Formula & Space group & Case & measured & Functional & Volume per atom [Å3/atom] \\
\hline
Ni6Ga4AlTl & I4/mmm & - & - & r2SCAN & 13 \\
CaSc2ZrO6 & R3 & pressure: 2.5 GPa & - & PET-MAD-S 1.6 (machine-learned potential) & 12 \\
w-InN & - & - & volume = 15.39 Å³/atom (diffraction) & PBEsol+D3 & 16 \\
TiTa2V3C3 & P3m1 & - & - & r2SCAN+SOC & 12 \\
Ga3TeSe2 & Cm & ε_biax = -0.5% in the (001) plane & - & HSE06+D3(BJ) & 25 \\
Ga4N3As & P3m1 & ε_biax = +1.5% in the (10-10) plane & - & PBEsol & 14 \\
HgSe & Pmmn & - & HgSe (F-43m): volume = 28.15 Å³/atom (diffraction) & PET-OMat-S (machine-learned potential) & 34 \\
Sr6Pb2SO & Fm-3m & - & - & AM05 & 31 \\
TaV2C3 & P4/nmm & - & - & PET-OMat-S (machine-learned potential) & 10 \\
Pt2CuAl3 & P-3m1 & - & - & PET-OMat-S (machine-learned potential) & 14 \\
AlGaSe5 & I-4 & - & - & r2SCAN+D3(BJ)-ATM & 24 \\
A15 Mo3Sn & Pm-3n & - & - & TM & 16 \\
HfPd3 & Pm-3m & - & HfPd3 (P63/mmc): volume = 15.57 Å³/atom (diffraction) & optB86b-vdW & 16 \\
ordered ZnS0.5Se0.5 & R3m & - & - & PBEsol+U & 20 \\
ordered Sc0.25Ga0.25Al0.5N & Pm & - & - & PBEsol & 12 \\
Au3Ag2 & I4/mmm & - & - & PBEsol & 17 \\
SrAuGe3 & I4mm & - & - & r2SCAN & 22 \\
Ba3Sc2ZrS7O2 & C2/m & - & - & MACE-MPA-0 (machine-learned potential) & 23 \\
zinc-blende BeSe & F-43m & - & - & LAK & 18 \\
RbTaSI4 & C2 & - & - & optB88-vdW & 37 \\
MgSnBr6 & R-3 & - & - & PET-MAD-S 1.6 (machine-learned potential) & 29 \\
Ir6Zn3Al2Ga & Immm & - & - & PBEsol & 13 \\
ordered PbSnTe1.5Se0.5 & Cm & - & - & PBEsol & 31 \\
Ta5Ru & C2/m & - & - & PBEsol & 17 \\